First-principles data

1. AsK4Na2P (space group #187): PET-OMat-S+D3(BJ) (machine-learned potential) (remark: without LO-TO splitting) maximum zone-center phonon frequency (no LO-TO splitting) 180 cm^-1
2. tetragonal platinum monosulfide, biaxial ε∥ = -4.5%, (100) plane: M11 computed minimum direct band gap 6.314 eV; vs experimental value: unstrained PtS (P42/mmc): optical gap 0.8 eV (298 K)
3. Au2Cl6CsRh (space group #148): DFT (r2SCAN) static relative permittivity 8.4
4. HfCr2 (space group Fd-3m): SG4 lowest optical phonon frequency at Γ (imaginary shown as negative) 164.8 cm^-1
5. aluminium antimonide (space group #194), biaxial ε∥ = -2%, (0001) plane: DFT (LDA) lowest optical phonon frequency at Γ (imaginary shown as negative) 96.25 cm^-1
6. AlBN2 (space group P-4m2), +0.75% shear strain between [100] and [001]: RS-DDH computed minimum direct band gap 4.808 eV
7. monoclinic copper germanium sulphide (space group #9), +0.8% uniaxial deformation along [001]: DFT (PBEsol) (remark: doubtful: the gap is so narrow that the bands may be crossed or inverted) computed minimum direct band gap 0.163 eV; vs experimental value: unstrained Cu2GeS3 (Cc): band gap 1.59 eV (exciton photoluminescence)
8. ZrRhBi (space group F-43m), -2% biaxial strain in the (001) plane: DFT (LDA) computed Eg 1.00 eV
9. CdMg3S3Te (space group #160), under uniaxial strain of +1% in the [11-20] direction, other dimensions fixed: DFT (PBEsol) lowest optical phonon frequency at Γ (imaginary shown as negative) 60.66 cm^-1, mean clamped-ion dielectric constant 5.117, polarization-averaged long-wavelength refractive index 2.262
10. BaZn2GaGe (space group I-4m2): DFT (r2SCAN) computed Eg 0.00 eV
11. AlAuSe2 (space group #84), keeping the AgAlSe2 lattice: RS-DDH computed Eg 4.10 eV
12. AgBaBiSr (space group #216), biaxial ε∥ = +1.5%, (111) plane: GW (G0W0 from r2SCAN) computed Eg 0.42 eV
13. NiSi2Y2Zn (space group #25): DFT (PBEsol) V/N 18.4 A^3/atom
14. PtTe (space group #166), biaxial ε∥ = -0.8%, (0001) plane: HSE06+D3(BJ) computed Eg 0.00 eV; vs experimental value: unstrained PtTe (R-3m): band gap 0 eV (a metal, no gap)
15. Co4NbNi (space group #216), keeping the NbRhCo4 lattice: DFT (PBEsol) lowest optical phonon frequency at Γ (imaginary shown as negative) 80.18 cm^-1
16. CaNRh (space group #123): optB86b-vdW V/N 15.9 A^3/atom
17. CaLa3Al8 (space group P3m1): DFT (r2SCAN) density of electronic states g(E) within roughly 0.4 eV on either side of the Fermi level 0.560 states/eV per atom
18. tetragonal barium tungsten oxide, [110], [001] shear strain component = +2.4%: DFT (r2SCAN) computed Eg 5.25 eV
19. Al3AsP2 (space group #119), biaxial ε∥ = +0.5%, (110) plane: GFN1-xTB (tight binding) energy relative to the unstrained structure 0.316 meV per atom, average in-plane normal stress (+ tensile, − compressive) 0.469 GPa
20. ZrSi2Ge (space group I4/mmm): DFT (PBEsol) C44 -14.49 GPa, Drude plasma energy ħω_p averaged over directions 6.361 eV, intraband plasma energy for polarisation parallel to the basal plane 6.621 eV, bare c-axis plasma frequency ωp,c 5.806 eV, orientation-averaged ρλ product 9.068 10⁻¹⁶ Ω m², ρλ figure of merit for basal-plane transport 8.790 10⁻¹⁶ Ω m²
21. SrCF (space group C2/m): SOGGA11 formation energy -1.78 eV atom⁻¹
22. Au5Ta (space group #12), at p = 9 GPa: PET-OMAD-S (machine-learned potential) V/N 16.3 A^3/atom
23. Ga3Al5As4Bi4 (space group R3m): DFT (PBEsol) C44 24.52 GPa, ν_VRH 0.269, aggregate compressional wave velocity VP 4.021 km s⁻¹, isotropic aggregate VS 2.260 km s⁻¹, θD from the mean sound velocity 249.1 K
24. CGaTi6 (space group #148): DFT (PBEsol) C33 242.4 GPa, C44 54.99 GPa, ν_VRH 0.306, aggregate compressional wave velocity VP 6.332 km s⁻¹, isotropic aggregate VS 3.347 km s⁻¹, θD from the mean sound velocity 450.6 K
25. Al4AsSb3 (space group #160): hybrid DFT (HSE06) isotropic aggregate VS 2.905 km s⁻¹, θD from the mean sound velocity 317.6 K
26. disilicon carbide (space group #119): HSE03+SOC computed Eg 0.00 eV
27. Ni4SbZn (space group #12): MACE-MPA-0 (machine-learned potential) bulk modulus K 148 GPa
28. CaIr2PSi (space group #107): HISS density of electronic states g(E) within roughly 0.2 eV on either side of the Fermi level 0.176 states/eV per atom
29. Au6CaLi2Mg3 (space group #65): DFT (r2SCAN) computed Eg 0.00 eV
30. MgNa2Se4Ti (space group #82), at p = 1 GPa: DFT (r2SCAN) V/N 27.7 A^3/atom
31. HfO7Si2Sn (space group #5): DFT (r2SCAN) (remark: doubtful) mh* (harmonic average over directions) 1.940 m_0
32. AuIr4Ni (space group #123): hybrid DFT (HSE06) bulk modulus K 290 GPa